Calculated properties

MnP-type NiSi [Pnma] by DFT-PBEsol → average volume per atom 11.8 Å3/atom [observed: volume 12.10 Å³/atom (diffraction)]
anti-litharge copper(I) iodide by r²SCAN+rVV10 (remark: without LO-TO splitting) → highest optical phonon frequency at Γ 148 cm^-1 [observed: CuI (F-43m): highest zone-centre phonon 133 cm⁻¹ (single crystal, 80 K, Raman)]
ScInSiGeO7 [P1], (001) in-plane biaxial strain of -1.2% by DFT-PBEsol → lattice parameter a 4.771 Å, b-axis lattice constant 5.371 Å, unit-cell parameter c 5.491 Å, ρ 4.664 g cm⁻³, mean nearest-neighbor separation 1.752 Å, smallest first-neighbour distance of indium 2.089 Å
ordered InP0.5As0.5 [P3m1] by DFT-PBE → theoretical energy gap 0.21 eV
Co2NiSi6 [P-3m1] by WC → density of states N(E) averaged over approximately E_F ± 0.2 eV 0.219 states/eV per atom
VCo3Si8 [Cmmm] by PET-OMat-S (machine-learned potential) (remark: doubtful: it relaxed to a cell whose proportions differ from the given one's by over 8%) → frequency of the lowest Γ-point optical mode (negative values denote imaginary frequencies) -129.5 cm^-1
Sm2NiAlO6 [P4/mmm], 4.5 GPa by DFT-PBE → magnetic moment per atom 1.04 Bohr magnetons per atom
Cd3HgSe3Te [P3m1] by DFT-r2SCAN (remark: without LO-TO splitting) → highest optical phonon frequency at Γ 186 cm^-1